Computed values

Compound; Symmetry; Method; net spin moment [Bohr magnetons per atom]; observed
Ni2RhPt9; P4/mmm; DFT-r2SCAN; 0.49; -
RbAgCeBr5; C2/c; r2SCAN+U; 0.12; -
PuMgPb₂O₈; Cmmm, orthorhombic; DFT-r2SCAN; 0.00; -
UGaInBr₆; P-31c, trigonal; r2SCAN+U; 0.22; -
NiMn₂Sb₆; P-31m, trigonal; DFT-r2SCAN; 0.00; -
Ga₄Ti₃Sc₂; P2₁/c, monoclinic; DFT-r2SCAN; 0.29; -
Eu₂PI; R-3m, rhombohedral; r2SCAN+rVV10; 3.50; -
Au₉AgMn₂; P4/mmm, tetragonal; DFT-r2SCAN; 0.00; -
Ti4CoGa3; P4/mmm; DFT-r2SCAN; 0.00; -
HfZrNiCu; Amm2; DFT-r2SCAN; 0.11; -
PtPd₂Cr; P4/mmm, tetragonal; DFT-r2SCAN; 0.00; -
AgMg₄Y₃; P4/mmm, tetragonal; DFT-r2SCAN; 0.10; -
LaMn4Sb12; Im-3; DFT-r2SCAN; 0.00; -
MnCaBaSe₃; Cmcm, orthorhombic; r2SCAN+rVV10; 0.00; -
Ni₃P₄O₁₄; P2₁/c, monoclinic; r2SCAN+U; 0.19; -
Al₆IrFe₅; Cmmm, orthorhombic; DFT-r2SCAN; 0.00; -
CuCeGe; P6₃/mmc, hexagonal; DFT-r2SCAN; 0.34; saturation moment per atom 0.4 μB (powder, 4.2 K, magnetization to 35 T extrapolated to zero field)
Sn₂PaNiS₅; Cmc2₁, orthorhombic; r2SCAN+rVV10; 0.00; -
NiFeB; Ima2, orthorhombic; DFT-r2SCAN; 0.93; -
MoTaTi₃; C2/m, monoclinic; DFT-r2SCAN; 0.00; -
CuPd₈; I4/mmm, tetragonal; DFT-r2SCAN; 0.05; -
Al₂Eu₂SrGe₄; C2/m, monoclinic; DFT-r2SCAN; 1.56; -
Ba2MgSbO6; R-3m; DFT-r2SCAN; 0.10; -
Pd₂CoLa₈; C2/m, monoclinic; DFT-r2SCAN; 0.08; -
Ga₄Co₂Hf₃; P-6, hexagonal; DFT-r2SCAN; 0.00; -
Cs2PuI4Cl2; C2/m; r2SCAN+rVV10; 0.00; -
Nb₆FeBa₈O₂₄; C2/m, monoclinic; r2SCAN+U; 0.00; -
In₃YLa₅; P6₃/mcm, hexagonal; DFT-r2SCAN; 0.24; -
VNbSr₂O₆; C2/m, monoclinic; r2SCAN+U; 0.00; -
Al₄PdNiCo₂; R-3m, rhombohedral; DFT-r2SCAN; 0.31; -
In₄CuRhEu₂; Amm2, orthorhombic; DFT-r2SCAN; 1.77; -
Zn₃RuTi₄; P4/mmm, tetragonal; DFT-r2SCAN; 0.00; -